Calculated properties

SrTe, (001) slab, film thickness ~13 Å
functional: HSE06@PBE
theoretical smallest direct gap: 2.680 eV

(11-20) Ga3PAsSb surface (P3m1), 6.2 Å thick layer
functional: PBEsol
theoretical smallest direct gap: 0.432 eV

Ga2Al2P3Cl3, (100) slab, thickness: approx. 10 Å, indexing: ordered cell
functional: LAK
theoretical smallest direct gap: 1.998 eV

rutile GeO2 (P42/mnm), (100) surface, 13.3 Å film
functional: HSE06@PBE
theoretical smallest direct gap: 3.648 eV
experiment: bulk GeO2 (rutile, P42/mnm): band gap = 4.68 eV (10 K, optical absorption)